First-principles data

Crystal, Space group, System, experimental value, Theory, Remark, Result
Ba2SbSnP(100) slab, P2_1/m, 7.4 Å film, -, LDA, -, E_vac − E_CBM 2.50 eV
TlIO4(001) slab, I4_1/a, 12.6 Å film, -, r2SCAN, -, γ_surf 0.18 J m-2
BaHo2PdO5, P4/mbm, -, volume = 13.84 Å³/atom (diffraction), PET-OMat-S (machine-learned potential), -, volume 14.0 Å³ per atom
HfTi5C3, C2/m, "neutral C-site vacancy (site 4 of 4), 36-atom cell, from the pure elements", -, r2SCAN+SOC, doubtful: it includes the strain energy of another functional's geometry, defect formation enthalpy ΔH_f 2.80 eV